[rev-vdW-DF2] WS5 (space group #63): magnetic moment = 0.0 Bohr magnetons per atom
[r2SCAN+U+rVV10] CdMnI4 (space group #12): elastic shear modulus = 10 GPa, Young's modulus = 25 GPa
[r2SCAN+rVV10] Li6MgCl8 Suzuki phase: magnetic moment = 0.0 Bohr magnetons per atom
[r2SCAN+rVV10] Ni2BiS (space group #51): magnetic moment = 0.0 Bohr magnetons per atom
[r2SCAN+rVV10] Mg2HgZn2Se5 (space group #119): hydrogenic donor binding energy = 20.5 meV, donor Bohr radius = 33.7 Å, effective static dielectric constant seen by a point charge = 10.5
[r2SCAN+DMFT at 600 K with a fixed double counting] orthorhombic Fe3B (space group #62), double counting: fixed, kelvin: 600: proportion of states on the magnetic ions at the poorer edge of the DMFT band gap, defined as 0 if the gap is absent or set by a broad band = 0.00 %
[r2SCAN+rVV10] KAgHfTe3 (space group #11): formation energy from the elements = -0.9 eV/atom
[HSE06, as a correction to r2SCAN] double perovskite La2MgTiO6, (010) surface plane: electron affinity χ calculated with HSE06 = 2.18 eV, ionisation energy calculated with HSE06 = 7.19 eV
[r2SCAN] CaTi3N (space group P4/mmm): magnetic moment = 0.0 Bohr magnetons per atom
[HSE06] CdBeS2 (space group #33): computed direct band gap = 3.63 eV
[r2SCAN] Sr3Nb2O7 (space group #63): formation energy from the elements = -3.1 eV/atom
[r2SCAN] Y3MgO (space group #221), (221) surface plane: surface energy σ = 1.2 J/m^2
[r2SCAN] Cr3MnAl2 (space group #99): mean atomic volume = 14 Å^3/atom
[HSEsol] FeBe8Ge3Si4P16 (space group #82): mean atomic volume = 17 Å^3/atom
[r2SCAN+U] Li4Ti2V3O10 (space group P-1), (131) surface: E_ads(H) on an anion = -0.01 eV
[r2SCAN+rVV10] Al2SiTe (space group #122): ρ = 3.32 g cm⁻³, energy relative to competing phases = 41 meV per atom, cohesive energy = 3.88 eV/atom
[HSE06+MBD-FI (on r2SCAN+rVV10's structures)] Bi2OSe2 (space group #129), scheme: MBD-FI, parts: layers: HSE06+MBD-FI exfoliation energy = 28.0 meV/Å²
[r2SCAN+rVV10] CdGaSbSe (space group R3m): energy separation to the next conduction band at the CBM = 0.69 eV, minimum VB1–VB2 splitting over states near the VBM = 0.00 eV, smallest principal effective mass of holes = 0.24 mₑ, highest hole effective mass in any crystal direction = 1.67 mₑ, energy separation between the VBM and the opposite-spin valence band edge = 0.00 eV, splitting between the top two valence bands at the VBM = 0.00 eV
[r2SCAN] Pd8TlTe2 (space group #12): surface energy of the most stable facet and termination = 0.55 J/m^2, work function ϕ of the energetically favoured termination of the easiest-to-form crystal face = 4.67 eV
[r2SCAN] MgZrO3 (space group #148), (11-20) surface plane, on: cation: NH3 adsorption energy (ΔE_ads) at a cationic metal or metalloid center = -1.74 eV
[RPBE] GeNb3Te6 (space group #62), (010) surface plane: ΔE_OH* (RPBE) = 1.58 eV
[HSE06] alpha-SrTa2O6: computed band-gap energy = 4.9 eV; vs experiment: band gap 4.4 eV (powder, diffuse-reflection absorption spectroscopy)
[PBE0] scheelite-type ScVO4: computed direct band gap = 4.88 eV, ρ = 4.27 g cm⁻³, energy relative to competing phases = 45 meV per atom; vs experiment: ScVO4 (I41/amd): optical gap 3.49 eV (77 K, lowest band of the luminescence excitation spectrum), density 3600 kg/m³
[HSE06] CdSnS (space group #11): computed band-gap energy = 0.0 eV